According to MACE-MPA-0 (machine-learned potential), P replacing N (next to 1 Ge, 1 Hf and 2 Si) in monoclinic HfGe3Si2N8 in C2/m (1 in 16) has a substitution energy E_sub of 2.90 eV.

According to DFT-PBEsol, trigonal AuAgCuIn in P3m1 has an elastic stiffness constant C33 of 177.2 GPa, an elastic stiffness constant C44 of 37.42 GPa, a Poisson's ratio from the Hill-averaged bulk and shear moduli of 0.387, a polycrystalline longitudinal elastic wave velocity vl of 3.525 km s⁻¹, a polycrystalline transverse sound velocity of 1.512 km s⁻¹ and a Debye temperature derived from elastic moduli of 198.1 K.

At the PET-OMAD-S (machine-learned potential) level, rhombohedral Al4HfZr2C6 in R-3m shows a volume of 11.9 Å3/atom.

According to hybrid DFT (HSE06), the (101) surface of Ta5WRu4 in P4/mmm (9.4 Å film) has an E_vac − EF of 4.36 eV.

At the DFT (r2SCAN) level, a neutral vacancy on the Ag sublattice in rhombohedral Pd2AgCuIn in R3m (35-atom cell) shows a mean outward relaxation of the nearest neighbours around the defect of -0.058 Å and a largest atomic shift in the host crystal of 0.161 Å.

At the DFT (r2SCAN) level, monoclinic Y2Sc3AlN6 in Pm shows a lattice constant a of 5.620 Å, a lattice parameter b of 3.232 Å and a c-axis lattice parameter of 7.908 Å.

According to hybrid DFT (HSE06), Cl replacing F (site 1 of 3) in triclinic Cs3YF6 in P-1 (1 in 18) has a theoretical largest gap near EF of 7.088 eV and a theoretical highest occupied to lowest unoccupied eigenvalue gap of 7.088 eV.

According to PET-OMat-S (machine-learned potential), orthorhombic TiWRu3Co2Ni in I212121 has an incompressibility of 233 GPa.

According to hybrid DFT (HSE06), Se replacing Te in tetragonal Zr5Te4 in I4/m (1 in 12) has a density of states N(E) averaged over approximately EF ± 0.4 eV of 0.524 states/eV per atom.

At the PBE0 level, Rb replacing Ba in orthorhombic ordered Ba0.5Ca0.5O in Pnma (1 in 8) (remark: doubtful) shows a net spin magnetic moment per cell of 1 μB.

At the MS1 level, orthorhombic TlF in Pmmn shows a theoretical bandgap energy of 3.21 eV.

According to r2SCAN+D4+SOC, a neutral Bi vacancy in MgIn2Bi in P4/mmm (32-atom cell) has a density of states N(E) averaged over approximately EF ± 0.4 eV of 0.452 states/eV per atom.

According to r2SCAN+D4, Na replacing Ga in delafossite CuGaO2 in R-3m (7.69% Na) has a theoretical largest gap near EF of 1.373 eV and a theoretical highest occupied to lowest unoccupied eigenvalue gap of 0.000 eV. In the lab, undoped CuGaO2 (R-3m) shows a band gap of 2.55 eV (powder, optical absorption).

According to hybrid DFT (HSE06), a (0001) thin film of Fe7Ni2 (about 7 Å thick ({111} on the underlying cubic axes)) (remark: doubtful) has an E_vac − EF of 3.88 eV.

At the BEEF-vdW level, a monoclinic Y6AuAg5(001) slab in P2/m (22.8 Å film) shows a density of states N(E) averaged over approximately EF ± 0.2 eV of 0.823 states/eV per atom.

According to DFT-PBEsol, a neutral vacancy on the Ga sublattice in tetragonal LaZn2GaGe in P4/nmm (40-atom cell) has a density of states N(E) averaged over approximately EF ± 0.4 eV of 0.287 states/eV per atom.